Computed values

Suzuki-type Cl8MnNa6, ε_[110] = +3%, uniaxial by r2SCAN+rVV10 => net magnetic moment 0.33 μB/atom
PdPtSi (space group P-62m, no. 189) by GGA-PBE (remark: without LO-TO splitting) => highest zone-center phonon frequency 375 cm-1
ZnTe (space group P63mc) by GGA-PBEsol => calculated band gap 1.05 eV; vs experiment: ZnTe (phase not stated): band gap = 2.26 eV (300 K, direct; zincblende and wurtzite not distinguished)
NiSb2 (space group Pnnm, no. 58) by LDA => density of states within about 0.2 eV of the Fermi level 0.408 states/eV per atom
FeCl2 (space group R-3m) by r2SCAN+rVV10 => net magnetic moment 1.33 μB/atom; vs experiment: saturation moment per atom = 1.467 μB (single crystal, in a saturating field, 4.2 K, saturation magnetisation above the metamagnetic transition)
Au2ClI (space group P4mm, no. 99) by PBE+D3(BJ) => volume 25.1 Å³/atom
AlB7N8 (space group Cm) by PET-MAD-S 1.6+D3(BJ) (machine-learned potential) => formation energy -1.26 eV/atom
ReSSe, sheet by r²SCAN => density of states within about 0.2 eV of the Fermi level 1.021 states/eV per atom
Ca2In2O5 (space group C2/c) by r²SCAN (remark: without LO-TO splitting) => highest zone-center phonon frequency 763 cm-1
GePt2Si (space group Pm, no. 6) by PET-MAD-S 1.6 (machine-learned potential) (remark: without LO-TO splitting) => highest zone-center phonon frequency 368 cm-1
As4Ga5Sb (space group R3m, no. 160), ε_[0001] = -1.2%, uniaxial by PET-OMat-S (machine-learned potential) => volume 24.9 Å³/atom
Li2O (space group Pn-3m, no. 224) by PET-OMat-S (machine-learned potential) (remark: doubtful: the cell is unstable against strain in DFT) => elastic constant C11 54.32 GPa, elastic constant C12 56.27 GPa, elastic constant C44 28.25 GPa